DFT results

Compound; Space group; System; Functional; Remark; Result; experiment
Re4Cu3C; P-6m2; -; r2SCAN meta-GGA; -; B_0 254 GPa; -
CrClF2; I41/amd; -; a study of an altermagnet's splitting in HSE06 (with r2SCAN+U's k-mesh correction); -; mean AM spin splitting at the HSE06 level 0.063 eV; -
high-pressure δ-divanadium pentoxide; -; -; DD-r2SCANH; -; DD-r2SCANH minimum direct gap minus fundamental gap 0.16 eV; -
Li2MgSiS4; Pmn21; -; r2SCAN+rVV10; -; "theoretical density 2.03 g/cm3; energy relative to competing phases -1 meV/atom; cohesive energy 4.11 eV atom⁻¹"; -
CuSi2P3; Imm2; -; r2SCAN meta-GGA; -; formation energy from the elements -0.3 eV atom⁻¹; -
K2MgSiS4; C2; -; r2SCAN meta-GGA; -; volume per atom 27 Å^3/atom; -
Li7Sn; Im-3m; -; r2SCAN meta-GGA; -; "theoretical density 1.85 g/cm3; cohesive energy 1.95 eV atom⁻¹; density of states at the Fermi energy 0.37 per eV per atom"; -
manganic fluoride; P21/c; element: Mn; r2SCAN+U+V; -; "mean U_LR (r2SCAN) 6.35 eV; average intersite interaction V with the ligands from r2SCAN linear-response theory 1.54 eV"; -
Ta4CN3; R3m; -; r2SCAN meta-GGA; -; formation energy from the elements -1.1 eV atom⁻¹; -
Li2MgBr4; Cmmm; -; GGA-PBE; -; formation energy from the elements -1.5 eV atom⁻¹; -
Rb2SnBr4Cl2; I4/mmm; -; HSEsol; -; magnetic moment 0.0 μB per atom; -
Mg(ClO4)(O2); F222; -; r2SCAN meta-GGA; the magnetic order is undecided; magnetic moment 0.1 μB per atom; -
vanadium phosphorus trisulfide; P-31m; orbitals: P S V; r2SCAN+rVV10; -; theoretical E_g (freestanding monolayer) 1.85 eV; -
cesium arsenic bromide; P-3m1; -; HSE06 hybrid DFT; -; theoretical direct gap E_g^dir 2.55 eV; -
InMoF6; Imma; -; r2SCAN meta-GGA; -; magnetic moment 0.0 μB per atom; -
Cs5H23; P3; -; r2SCAN meta-GGA; -; volume per atom 22 Å^3/atom; -
Na3HoCl6; P21/c; -; r2SCAN+rVV10; -; volume per atom 24 Å^3/atom; volume 25.39 Å³/atom (293 K, diffraction)
CsAlCl4; P4/n; -; r2SCAN+rVV10; -; volume per atom 29 Å^3/atom; CsAlCl4 (Pnma): volume 32.35 Å³/atom (diffraction)
chlorine azide; Cmc21; -; r2SCAN+D4; -; theoretical VBM–CBM gap 2.7 eV; -
BaThTi2O6; P-1; -; r2SCAN+U; -; formation energy from the elements -3.5 eV atom⁻¹; -
RbLuTe2; R-3m; -; r2SCAN meta-GGA; -; "theoretical density 5.90 g/cm3; energy relative to competing phases -113 meV/atom; cohesive energy 3.97 eV atom⁻¹"; -
CsSO3F; Cc; -; HSE06 hybrid DFT; -; theoretical VBM–CBM gap 7.2 eV; -
TaNF; P21/c; -; r2SCAN meta-GGA; -; magnetic moment 0.0 μB per atom; -
Bi2MgSe4; R-3m; gap: HSE06, wavelength: 589, thickness: 500; r2SCAN+rVV10 with independent particles and HSE06's gap; -; IPA optical dielectric constant 12.00; -